{"compound": "BeCd2S2Se", "space_group": "P3m1", "method": "PET-OMat-S (machine-learned potential)", "elastic constant C44 [GPa]": 19.47}
{"compound": "W", "method": "DFT (LDA)", "elastic constant C44 [GPa]": 150.7, "ν (Hill average)": 0.296, "isotropic aggregate V_P [km s⁻¹]": 5.300, "transverse sound velocity v_t of the polycrystalline aggregate [km s⁻¹]": 2.852, "Debye temperature (elastic) [K]": 380.5, "measured": "C44 = 161 GPa (bcc, single crystal, 298 K), Poisson's ratio = 0.28 (wire), longitudinal speed of sound = 5180 m/s (298 K, annealed), transverse speed of sound = 2.89 km/s (polycrystal, 295 K), Debye temperature = 310 K (bcc, 298 K)"}
{"compound": "CuAu-I-type GaSb0.5As0.5", "method": "SevenNet-0 (machine-learned potential)", "elastic constant C44 [GPa]": 21.09, "ν (Hill average)": 0.325, "empirically predicted hardness H_V [GPa]": 2.719, "isotropic aggregate V_P [km s⁻¹]": 3.651, "transverse sound velocity v_t of the polycrystalline aggregate [km s⁻¹]": 1.858, "Debye temperature (elastic) [K]": 207.2}
{"compound": "CdO", "space_group": "P42/mnm", "method": "DFT-PBEsol", "elastic constant C44 [GPa]": 14.00}
{"compound": "AuInSb2", "space_group": "R3m", "method": "PET-OMat-S (machine-learned potential)", "elastic constant C44 [GPa]": 3.58, "ν (Hill average)": 0.426, "isotropic aggregate V_P [km s⁻¹]": 2.736, "transverse sound velocity v_t of the polycrystalline aggregate [km s⁻¹]": 0.980, "Debye temperature (elastic) [K]": 103.4}
{"compound": "ScHF", "space_group": "F-43m", "method": "DFT-PBE", "elastic constant C44 [GPa]": 30.18, "ν (Hill average)": 0.348, "isotropic aggregate V_P [km s⁻¹]": 6.518, "transverse sound velocity v_t of the polycrystalline aggregate [km s⁻¹]": 3.144, "Debye temperature (elastic) [K]": 472.9}
{"compound": "Nb2SrCaO6", "space_group": "P4/mmm", "method": "SevenNet-0 (machine-learned potential)", "elastic constant C44 [GPa]": 38.82, "ν (Hill average)": 0.344, "isotropic aggregate V_P [km s⁻¹]": 7.200, "transverse sound velocity v_t of the polycrystalline aggregate [km s⁻¹]": 3.515, "Debye temperature (elastic) [K]": 494.1}
{"compound": "fcc Ti", "method": "DFT (r2SCAN)", "elastic constant C44 [GPa]": 67.07, "ν (Hill average)": 0.341, "isotropic aggregate V_P [km s⁻¹]": 6.005, "transverse sound velocity v_t of the polycrystalline aggregate [km s⁻¹]": 2.949, "Debye temperature (elastic) [K]": 380.7, "measured": "Ti (P63/mmc): Poisson's ratio = 0.321 (isotropic), longitudinal speed of sound = 5.99 km/s (298 K), transverse speed of sound = 3.182 km/s (293 K); Ti (phase not stated): Debye temperature = 420 K (calorimetric, from low-temperature heat capacity)"}
{"compound": "cuprite (Cu2O)", "method": "WC", "elastic constant C44 [GPa]": 1.36, "ν (Hill average)": 0.492, "isotropic aggregate V_P [km s⁻¹]": 4.634, "transverse sound velocity v_t of the polycrystalline aggregate [km s⁻¹]": 0.578, "Debye temperature (elastic) [K]": 84.35, "measured": "C44 = 12.1 GPa (pulse-echo), Poisson's ratio = 0.453 (Cu2O type, 293 K, Hill average from single-crystal elastic constants, ultrasonic pulse), longitudinal speed of sound = 4.5 km/s (single crystal), Debye temperature = 188 K (cuprite, 298 K)"}
{"compound": "Al2GaLuO6", "space_group": "R3", "method": "MACE-MPA-0+D3(BJ) (machine-learned potential)", "elastic constant C44 [GPa]": 94.11, "ν (Hill average)": 0.294, "isotropic aggregate V_P [km s⁻¹]": 7.051, "transverse sound velocity v_t of the polycrystalline aggregate [km s⁻¹]": 3.805, "Debye temperature (elastic) [K]": 588.0}
{"compound": "PdFe3", "space_group": "P-6m2", "method": "PET-OMat-S (machine-learned potential)", "elastic constant C44 [GPa]": 91.73, "ν (Hill average)": 0.215, "isotropic aggregate V_P [km s⁻¹]": 5.592, "transverse sound velocity v_t of the polycrystalline aggregate [km s⁻¹]": 3.370, "Debye temperature (elastic) [K]": 490.3}
{"compound": "MgGeO3", "space_group": "R32", "method": "rigid-ion Morse (force field)", "elastic constant C44 [GPa]": 87.82, "ν (Hill average)": 0.289, "isotropic aggregate V_P [km s⁻¹]": 8.143, "transverse sound velocity v_t of the polycrystalline aggregate [km s⁻¹]": 4.433, "Debye temperature (elastic) [K]": 688.2, "measured": "MgGeO3 (ilmenite structure, R-3): longitudinal speed of sound = 7.97 km/s (polycrystal), transverse speed of sound = 4.21 km/s (polycrystal)"}
{"compound": "AlGaSc3N5", "space_group": "I4mm", "method": "MACE-MPA-0+D3(BJ) (machine-learned potential)", "elastic constant C44 [GPa]": 144.8, "ν (Hill average)": 0.233, "isotropic aggregate V_P [km s⁻¹]": 9.075, "transverse sound velocity v_t of the polycrystalline aggregate [km s⁻¹]": 5.352, "Debye temperature (elastic) [K]": 807.2}
{"compound": "CrYGe3", "space_group": "P6_3/mmc", "method": "PET-OMat-S (machine-learned potential)", "elastic constant C44 [GPa]": 39.45, "ν (Hill average)": 0.436}
{"compound": "NbTaAg2O6", "space_group": "R3", "method": "SevenNet-0 (machine-learned potential)", "elastic constant C44 [GPa]": 14.76, "ν (Hill average)": 0.426, "isotropic aggregate V_P [km s⁻¹]": 4.419, "transverse sound velocity v_t of the polycrystalline aggregate [km s⁻¹]": 1.585, "Debye temperature (elastic) [K]": 229.8}
{"compound": "Hg2SSe", "space_group": "P3m1", "method": "DFT-PBEsol", "remark": "doubtful", "elastic constant C44 [GPa]": 12.27, "ν (Hill average)": 0.383, "isotropic aggregate V_P [km s⁻¹]": 3.064, "transverse sound velocity v_t of the polycrystalline aggregate [km s⁻¹]": 1.335, "Debye temperature (elastic) [K]": 149.1}